DFT results

* V5Si3 [I4/mcm]: DFT-LDA atomic volume 12.4 Å^3/atom [measured: volume = 13.21 Å³/atom (diffraction)]
* Ba6Al4(B6O13)(B6O14)(BO3)2 [P-1]: r2SCAN meta-GGA length of lattice vector a 7.025 Å, lattice parameter b 13.926 Å, unit-cell parameter c 14.756 Å, interaxial angle alpha 86.63 °, lattice angle β 89.01 °, angle between the a and b axes 83.52 °
* YB6 [Pm-3m]: revTPSS atomic volume 9.7 Å^3/atom
* EuMg2Sb2 [P-3m1], on the r2SCAN+rVV10 structure: CAM-B3LYP computed bandgap 3.52 eV
* Y3Sc2Al3O12 garnet: r2SCAN+D4 enthalpy of formation -3.76 eV/atom
* K3Ta2AsSe11 [Cc]: MS2 length of lattice vector a 14.958 Å, lattice parameter b 13.229 Å, unit-cell parameter c 9.977 Å, lattice angle β 99.41 °
* RbCu2VS4 [Ama2], on the r2SCAN structure: r2SCAN0 computed smallest valence-to-conduction band separation at the same k-point 3.09 eV [measured: band gap = 1.45 eV (optical measurement)]
* PdSn2 [I41/acd]: MACE-MPA-0 (a learned potential that was trained on PBE), at its own relaxed structure and not DFT's atomic volume 22.3 Å^3/atom [measured: volume = 21.37 Å³/atom (diffraction)]
* α-ferric oxide [R-3c]: revPBE+D3 elastic stiffness coefficient c33 261 GPa, elastic stiffness coefficient c44 64.9 GPa, elastic stiffness coefficient c66 74.7 GPa [measured: C33 = 299.2 GPa (single crystal, 298 K, ultrasonic), C44 = 85.69 GPa (hematite, single crystal, 298 K), C66 = 93.5 GPa (hematite, single crystal)]
* GdAl2 [Fd-3m]: BLYP enthalpy of formation -0.52 eV/atom
* half-Heusler MnPtSn [F-43m]: MS2 atomic volume 19.7 Å^3/atom [measured: volume = 20.47 Å³/atom (diffraction)]
* scacchite (MnCl2) [R-3m]: PBE0 length of lattice vector a 3.714 Å, unit-cell parameter c 19.900 Å [measured: a = 3.711, c = 17.59 Å (scacchite, rhombohedral)]